DFT results

We ran HSE06 on In<sub>3</sub>Al<sub>2</sub>N<sub>4</sub>Sb in #160 (external pressure of 4.5 GPa) and found that its theoretical band gap is 0.00 eV.
When Ca<sub>3</sub>BiClBr<sub>2</sub> in #123 is calculated with PBEsol, the elastic modulus C<sub>13</sub> is 9.34 GPa, the elastic modulus C<sub>33</sub> is 75.92 GPa, the elastic modulus C<sub>44</sub> is 13.92 GPa, the ν<sub>H</sub> is 0.241, the longitudinal wave velocity of the polycrystalline aggregate is 3.874 km s⁻¹ and the aggregate shear-wave velocity V<sub>S</sub> is 2.262 km s⁻¹.
When ordered In<sub>1.5</sub>Al<sub>0.5</sub>NSb in #38 is calculated with PET-OMat-S (machine-learned potential), the atomic volume is 23.2 Å^3/atom.
We ran PBEsol+DMFT on KMnCl3 in Pm-3m (-3% biaxial strain in the (111) plane, other dimensions held) and found that its long-time d-shell moment in the paramagnet (maximum over sites) is 4.830 Bohr magnetons and its largest unscreened (instantaneous) d-shell local moment is 4.847 Bohr magnetons.
We ran LDA on RuCu<sub>3</sub>Ga<sub>5</sub> in #119 (external pressure of 20 GPa) and found that its atomic volume is 13.3 Å^3/atom.
We ran revTPSS on Cd2Be3S5 in I-4m2 (remark: doubtful: it includes the strain energy of another functional's geometry) and found that its ΔH<sub>f</sub> is -0.80 eV atom⁻¹.
When ZrV<sub>5</sub>C<sub>4</sub> in #156 (using the ZrTi<sub>5</sub>C<sub>4</sub> cell parameters) is calculated with HSE06, the theoretical band gap is 0.00 eV.
We ran HSE06 on gadolinium orthoniobate in #15 (uniaxial strain ε = -2% along [010]) and found that its harmonic mean of the directional hole effective masses is 1.584 mₑ and its maximum local spin moment is 6.940 Bohr magnetons.
We ran PBEsol on Cd<sub>2</sub>CrAl<sub>3</sub>O<sub>8</sub> in #166 (+2.25% shear deformation between [11-20] and [0001]) and found that its maximum local spin moment is 2.415 Bohr magnetons, its ΔE vs. the undeformed cell is 0.955 meV per atom and its shear component of the stress tensor is 1.269 GPa.
We ran PBEsol+SOC on Np in P4/nmm (+3.6% biaxial strain in the (001) plane, other dimensions held) and found that its near-Fermi-level density of states (DOS, window half-width ≈ 0.2 eV) is 3.142 states/eV per atom and its average v<sub>F</sub> is 1.340 10⁵ m/s.
When Nb3MoN4 in P-6m2 is calculated with rSCAN, the atomic volume is 10.5 Å^3/atom.
We ran r2SCAN on Ag2CuIn2 in C2/m and found that its cell parameter a is 10.90 angstrom, its cell parameter along the b axis is 3.029 angstrom, its cell length c is 7.245 angstrom, its D<sub>calc</sub> is 9.029 g cm⁻³, its average nearest-neighbour interatomic distance is 2.692 angstrom and its lattice parameter β (conventional cell) is 128.5 °.
We ran MACE-MPA-0 (machine-learned potential) on Y5Nb2O12 in C2/m (+1% biaxial strain in the (001) plane) and found that its ΔE vs. the undeformed cell is 2.148 meV per atom and its mean in-plane stress σ<sub>∥</sub> (positive = tensile) is 2.468 GPa.
We ran optB88-vdW on TiSnTaS<sub>6</sub> in #156 (uniaxial strain ε = -0.5% along [11-20]) and found that its near-Fermi-level density of states (DOS, window half-width ≈ 0.2 eV) is 0.308 states/eV per atom, its ΔE vs. the undeformed cell is 0.174 meV per atom and its tension-positive uniaxial stress is -0.680 GPa.
Experiment gives unstrained FeGe (P213) a volume of 12.89 Å³/atom (diffraction). We ran PBEsol on kagome iron monogermanide (uniaxial strain ε = +2.4% along [11-20]) and found that its atomic volume is 14.0 Å^3/atom.
We ran RPA@r²SCAN on CuSi in #194 and found that its ΔE (vs. Immm phase) is 408.1 meV per atom.